DFT results

According to DFT-PBEsol, MgGaTlSe2Te2 (C2) has an effective mass of electrons of 0.18 m_e. According to r2SCAN+rVV10, BiSbSe2Te (P21/m) (1 GPa) has a mean atomic volume of 29.2 Å3/atom. According to DFT-PBEsol, InGaNAs (Pmn21) has a shear modulus (VRH average) of 43.25 GPa, a VRH Young's modulus of 112.4 GPa, a Poisson's ratio (Hill) of 0.300, an empirical-model Hv of 6.530 GPa, a longitudinal wave speed cL in a polycrystal of 4.978 km/s and a transverse wave speed cT in a polycrystalline solid of 2.661 km/s. At the DFT-HSE06 level, InGaN2 (R-3m) shows a computed minimum vertical band gap of 1.901 eV. In experiments on In0.5Ga0.5N (alloy, wurtzite, P63mc), the band gap is 1.75 eV (film, 295 K, optical absorption). At the DFT-r2SCAN level, Ga2AlP3 (P63mc) shows a computed minimum vertical band gap of 2.009 eV. According to DFT-PBEsol, Hg4ZnSe2Te3 (R3m) (under biaxial strain of -2% in the (11-20) plane) (remark: without LO-TO splitting) has a maximum zone-center phonon frequency (no LO-TO splitting) of 181 1/cm. According to DFT-r2SCAN, TiGe2 (I4/mmm) (constrained to the WGe2 lattice) has a mean nearest-neighbor separation of 2.688 Å and an avg. NN distance at the Ti site (10 neighbors) of 2.714 Å. At the GLLB-SC level, CsYHgF6 (P312) shows a computed minimum vertical band gap of 6.603 eV.